Simulation summary

BaNi(SeO₄)₂ (R3̄), at 600 K / r2SCAN+U / lattice thermal conductivity along the a axis 1.7 W/mK / phonon thermal conductivity along b 1.7 W/mK / c-axis phonon thermal conductivity kph 1.1 W/mK
KAs4O6Br (P6/mmm), at 300 K / r2SCAN+rVV10 / κ_lat 3.6 W/mK / phonon thermal conductivity of the isotopically pure crystal 3.6 W/mK / lattice thermal conductivity of a polycrystal with 100 nm grains 3.3 W/mK / lattice thermal diffusivity (D_lat) 1.9 mm²/s / CV/V 1.88 MJ/(m³ K) / heat-capacity-weighted phonon–phonon linewidth in per cent of frequency 4.4
Ga₂SiO₄F₂ (Pnma), at 300 K / DFT-r2SCAN / κ_lat 12 W/mK / phonon thermal conductivity of the isotopically pure crystal 12 W/mK / lattice thermal conductivity of a polycrystal with 100 nm grains 6.0 W/mK / lattice thermal diffusivity (D_lat) 4.3 mm²/s / CV/V 2.82 MJ/(m³ K) / heat-capacity-weighted phonon–phonon linewidth in per cent of frequency 1.3
wurtzite zinc telluride, at 300 K / r2SCAN+rVV10 / κ_lat 17 W/mK / phonon thermal conductivity of the isotopically pure crystal 18 W/mK / lattice thermal conductivity of a polycrystal with 100 nm grains 6.2 W/mK / lattice thermal diffusivity (D_lat) 12 mm²/s / CV/V 1.42 MJ/(m³ K) / heat-capacity-weighted phonon–phonon linewidth in per cent of frequency 1.0; vs expt.: ZnTe (F-43m): thermal conductivity 18 W/(m K) (300 K)
KAuSe₂ (potassium gold selenide) (P4/mbm), at 600 K / r2SCAN+rVV10 / κ_lat 1.4 W/mK / phonon thermal conductivity of the isotopically pure crystal 1.4 W/mK / lattice thermal conductivity of a polycrystal with 100 nm grains 1.2 W/mK / lattice thermal diffusivity (D_lat) 0.94 mm²/s / CV/V 1.53 MJ/(m³ K) / heat-capacity-weighted phonon–phonon linewidth in per cent of frequency 6.2
Ti5Al2C3 (R-3m), at 600 K / DFT-r2SCAN (remark: metallic, and in good metals electrons carry most of the heat; by r2SCAN, their part is 46 W/(m K) at 300 K; the lattice part leaves out scattering by electrons, so may be too high) / lattice thermal conductivity along the a axis 15 W/mK / phonon thermal conductivity along b 15 W/mK / c-axis phonon thermal conductivity kph 5.9 W/mK
Sr₅(O₂)(PO₄)₃ (P6₃/m), at 300 K / DFT-r2SCAN (remark: metallic, and in good metals electrons carry most of the heat; the lattice part leaves out scattering by electrons, so may be too high) / lattice thermal conductivity along the a axis 1.3 W/mK / phonon thermal conductivity along b 1.3 W/mK / c-axis phonon thermal conductivity kph 2.1 W/mK
La₂OS₂ (Cmc2₁), at 600 K / DFT-r2SCAN / κ_lat 1.2 W/mK / phonon thermal conductivity of the isotopically pure crystal 1.2 W/mK / lattice thermal conductivity of a polycrystal with 100 nm grains 1.0 W/mK / lattice thermal diffusivity (D_lat) 0.68 mm²/s / CV/V 1.75 MJ/(m³ K) / heat-capacity-weighted phonon–phonon linewidth in per cent of frequency 7.8
SrMgO₂ (strontium magnesium oxide) (Pnma), at 600 K / DFT-r2SCAN / κ_lat 3.6 W/mK / phonon thermal conductivity of the isotopically pure crystal 3.6 W/mK / lattice thermal conductivity of a polycrystal with 100 nm grains 3.2 W/mK / lattice thermal diffusivity (D_lat) 1.3 mm²/s / CV/V 2.83 MJ/(m³ K) / heat-capacity-weighted phonon–phonon linewidth in per cent of frequency 4.1
GaAl2Sb3 (Cc), at 300 K / r2SCAN+rVV10 / κ_lat 41 W/mK / phonon thermal conductivity of the isotopically pure crystal 42 W/mK / lattice thermal conductivity of a polycrystal with 100 nm grains 8.5 W/mK / lattice thermal diffusivity (D_lat) 31 mm²/s / CV/V 1.32 MJ/(m³ K) / heat-capacity-weighted phonon–phonon linewidth in per cent of frequency 0.38
CrSnMoO6 (P42nm), at 300 K / r2SCAN+U / lattice thermal conductivity along the a axis 22 W/mK / phonon thermal conductivity along b 22 W/mK / c-axis phonon thermal conductivity kph 25 W/mK
Cu₂HgSnS₄ (copper mercury tin sulfide) (Pmn2₁), at 300 K / DFT-r2SCAN / κ_lat 1.9 W/mK / phonon thermal conductivity of the isotopically pure crystal 2.0 W/mK / lattice thermal conductivity of a polycrystal with 100 nm grains 1.2 W/mK / lattice thermal diffusivity (D_lat) 1.1 mm²/s / CV/V 1.80 MJ/(m³ K) / heat-capacity-weighted phonon–phonon linewidth in per cent of frequency 2.6